First-principles data

We ran revPBE+D3 on La10OSe14 in I4_1/acd and found that its length of lattice vector a is 15.744 Å and its unit-cell parameter c is 20.836 Å. Experimentally, it has a = 15.888, c = 21.014 Å (153 K, diffraction). When Mn2Al3Si3O14H3 in P2_1/m is calculated with r2SCAN meta-GGA, the length of lattice vector a is 8.644 Å, the cell length b is 5.746 Å, the unit-cell parameter c is 9.684 Å and the unit cell parameter beta is 109.17 degrees. We ran r2SCAN meta-GGA on chalcopyrite SnZnSb2 and found that its length of lattice vector a is 6.311 Å and its unit-cell parameter c is 12.667 Å. Measurements on SnZnSb2 (I-42d) find a = 6.284, c = 12.556 Å (295 K, powder XRD). We ran MS2 on UB2 in P6/mmm and found that its length of lattice vector a is 3.031 Å and its unit-cell parameter c is 4.015 Å. In the lab, it shows a = 3.131, c = 3.987 Å (AlB2 type). When Li2Pd3B in P4332 is calculated with optB86b-vdW, the length of lattice vector a is 6.778 Å. In the lab, it shows a = 6.7 Å (polycrystal, electron diffraction). When K2CuIn3Se6 in C2/c is calculated with rVV10, the length of lattice vector a is 11.646 Å, the cell length b is 11.652 Å, the unit-cell parameter c is 21.557 Å and the unit cell parameter beta is 97.94 degrees. We ran r²SCANh on rock-salt YSb in Fm-3m and found that its length of lattice vector a is 6.209 Å. When YSb (Fm-3m) is measured, a = 6.163 Å (rock salt, powder XRD refinement). We ran LAK on α-ZrSi and found that its length of lattice vector a is 7.077 Å, its cell length b is 3.810 Å and its unit-cell parameter c is 5.356 Å. As measured, it has a = 6.993, b = 3.784, c = 5.3 Å (powder, Debye-Scherrer XRD, on the paper's own axes). We ran r²SCAN+D3 on zinc-blende ZnS and found that its length of lattice vector a is 5.362 Å. Measurements on ZnS (F-43m) find a = 5.41 Å (quoted from Landolt-Börnstein). We ran PBE+D3 on Nd2Te3 in Pnma and found that its length of lattice vector a is 12.238 Å, its cell length b is 4.372 Å and its unit-cell parameter c is 11.806 Å. In the lab, Nd2Te3 (Pnma) shows a = 12.186, b = 4.387, c = 11.869 Å (153 K, diffraction, on the paper's own axes). We ran AM05 on Sc5Ge3 in P63/mcm and found that its length of lattice vector a is 7.882 Å and its unit-cell parameter c is 5.816 Å. When it is measured, a = 7.94, c = 5.88 Å (hexagonal). When paramelaconite (Cu4O3) is calculated with PBE0, the length of lattice vector a is 5.837 Å and the unit-cell parameter c is 9.865 Å. When Cu4O3 (I41/amd) is measured, a = 5.84, c = 9.93 Å (paramelaconite, tetragonal). When β-Ge3N4 is calculated with r²SCAN0, the length of lattice vector a is 7.990 Å and the unit-cell parameter c is 3.061 Å. When it is measured, a = 8.032, c = 3.078 Å (β). When Al5Er3O12 in Ia-3d is calculated with r²SCANh, the length of lattice vector a is 11.905 Å. In the lab, Al5Er3O12 (Ia-3d) shows a = 11.98 Å (garnet). We ran DFT (PBE) on WNiO4 in P2/c and found that its length of lattice vector a is 4.613 Å, its unit-cell parameter c is 4.951 Å and its unit cell parameter beta is 90.04 degrees. As measured, WNiO4 (P2/c) has a = 4.599, b = 5.664 Å (monoclinic wolframite, 300 K, powder XRD, on the paper's own axes). When α-BeCl2 in Ibam is calculated with DFT (PBEsol), the length of lattice vector a is 5.693 Å, the cell length b is 10.499 Å and the unit-cell parameter c is 5.197 Å. As measured, it has a = 5.285, b = 9.807, c = 5.227 Å (diffraction, on the paper's own axes). We ran SCAN on cubic Laves phase Zn2Zr and found that its length of lattice vector a is 7.309 Å. Experiment gives Zn2Zr (Fd-3m) a = 7.394 Å (MgCu2 type (C15)). When L12 Ni3Fe is calculated with BLYP, the length of lattice vector a is 3.599 Å. As measured, Ni3Fe (Pm-3m) has a = 3.552 Å (ordered Cu3Au type). When alpha-CsCl in Pm-3m is calculated with rev-vdW-DF2, the length of lattice vector a is 4.097 Å. Measurements on it find a = 4.123 Å (CsCl type, 298 K). When NiLa in Cmcm is calculated with LAK, the length of lattice vector a is 3.907 Å, the cell length b is 11.414 Å and the unit-cell parameter c is 4.423 Å. Experiment gives NiLa (Cmcm) a = 3.907, b = 10.81, c = 4.396 Å (on the paper's own axes). When orthorhombic ZnGeN2 is calculated with vdW-DF3-opt2, the length of lattice vector a is 5.471 Å, the cell length b is 6.444 Å and the unit-cell parameter c is 5.217 Å. Experimentally, ZnGeN2 (Pna21) has a = 5.454, b = 6.441, c = 5.194 Å (diffraction, on the paper's own axes). We ran MS2 on CaB4O7 in P2_1/c and found that its length of lattice vector a is 7.831 Å, its cell length b is 9.873 Å, its unit-cell parameter c is 14.390 Å and its unit cell parameter beta is 121.34 degrees. When Fe4CaSb12 skutterudite is calculated with DFT (PBE), the length of lattice vector a is 9.200 Å. Measurements on it find a = 9.162 Å (filled skutterudite). When GaTb4SbS9 in Aea2 is calculated with r²SCANh, the length of lattice vector a is 13.519 Å, the cell length b is 13.884 Å and the unit-cell parameter c is 14.139 Å. Experiment gives it a = 13.53, b = 13.85, c = 14.05 Å (293 K, diffraction, on the paper's own axes).